ordered Ge0.2Si0.8C [#160], +3% biaxial strain in (0001), no Poisson relaxation by GFN1-xTB (tight binding) => electron effective mass 0.50 m_e
Mn2SeTe [P-6m2], +1% biaxial strain in the (11-20) plane, other dimensions held by BLYP => calculated band gap 0.00 eV [expt.: Mn2SeTe (alloy, P63mc): band gap 2.7 eV (film, UV-visible optical transmission)]
ordered CdS0.6Se0.4 [#160], ε_biax = -0.5% in the (11-20) plane by PET-MAD-S 1.6 (machine-learned potential) => volume 26.6 Å³/atom
ScAlTa2O8 [P2] by SevenNet-l3i5 (machine-learned potential) => formation energy -3.03 eV/atom
NbZr2VSi4 [#25] by PBEsol => density 5.715 g/cm³, mean distance to the nearest neighbour 2.631 Å, lattice constant a 3.611 Å, lattice constant b 7.643 Å, lattice constant c 4.618 Å, mean distance from the V site to its 12 nearest neighbours 2.836 Å
HfSnGe2O8 [Cmm2] by SevenNet-l3i5 (machine-learned potential) => volume 11.2 Å³/atom
TlNaH4N2 [#6], 3 GPa by LDA => density 5.400 g/cm³, mean distance to the nearest neighbour 1.359 Å, mean distance from the Tl site to its 12 nearest neighbours 2.765 Å
molybdenum diselenide, two-dimensional (2D) nanosheet, biaxial in-plane strain ε = +1.5% by PBEsol => hole mass (harmonic mean over directions) 0.599 m_e, energy relative to the unstrained cell 5.753 meV/atom, mean in-plane stress, positive in tension 2.041 N/m